crystal & space group & case & method & remark & result & observed \\
\hline
CoAuGeSi & Pmn21 & - & DFT (PBEsol) & - & distance from Au to its farthest first-shell neighbor 2.881 Å & - \\
RuCo3Si4 & R3 & +2% (0001) biaxial strain & DFT (PBEsol) & - & electronic DOS in a window of about ±0.2 eV centered on the Fermi energy 0.638 states/eV per atom; spin polarization near EF -46.02 %; maximum atom-resolved spin moment 0.265 μB & - \\
Ti3Pt3GeSi2 & P-6 & - & r2SCAN meta-GGA & - & calculated electronic band gap 0.00 eV & - \\
hexagonal Mg2Ni & - & - & EAM (force field) & doubtful: it relaxed to a cell whose proportions differ from the given one's by over 8% & cell volume per atom 19.2 Å^3/atom & volume 17.17 Å³/atom (diffraction) \\
Pt2PdNiSi4 & Pm & +1.5% biaxial strain in the (001) plane, other dimensions held & PW91 & - & electronic DOS in a window of about ±0.2 eV centered on the Fermi energy 0.263 states/eV per atom & - \\
ZrCl3 & P63/mcm & - & DFT-LDA & doubtful: it includes the strain energy of another functional's geometry & heat of formation -1.99 eV/atom & ZrCl3 (phase not stated): formation enthalpy -179 kcal/mol (single crystal, 298.15 K) \\
TiCoAl & P3m1 & - & EAM (force field) & doubtful: it relaxed to a cell whose proportions differ from the given one's by over 8% & elastic constant C44 37.10 GPa; νH 0.316; polycrystalline longitudinal sound velocity 5.706 km/s; polycrystalline transverse sound velocity 2.961 km/s; θD from elastic constants 398.8 K & - \\
rocksalt titanium nitride & - & -2% [001] uniaxial strain & PET-OMat-S (machine-learned potential) & - & cell volume per atom 9.5 Å^3/atom & unstrained TiN (Fm-3m): volume 9.49 Å³/atom (diffraction) \\